First-principles data

With PBEsol+D3(BJ), we obtain for KF (No. 225) (ε_biax = +1% in the (001) plane) a volume per atom of 18 A^3/atom. In the lab, unstrained KF (Fm-3m) shows a volume of 19.11 Å³/atom (diffraction).

With DFT-PBEsol, we obtain for WRhCo₂ (No. 123) a volume per atom of 12 A^3/atom.

With vdW-DF2, we obtain for L12 TiIr3 (Pm-3m) a volume per atom of 16 A^3/atom. Experiment gives TiIr3 (Pm-3m) a volume of 14.36 Å³/atom (diffraction).

With MACE-MPA-0 (machine-learned potential), we obtain for CaF2-type CoSi₂ (P = 5 GPa) a volume per atom of 13 A^3/atom. When CoSi2 (Fm-3m) at ambient pressure is measured, the volume is 12.87 Å³/atom (diffraction).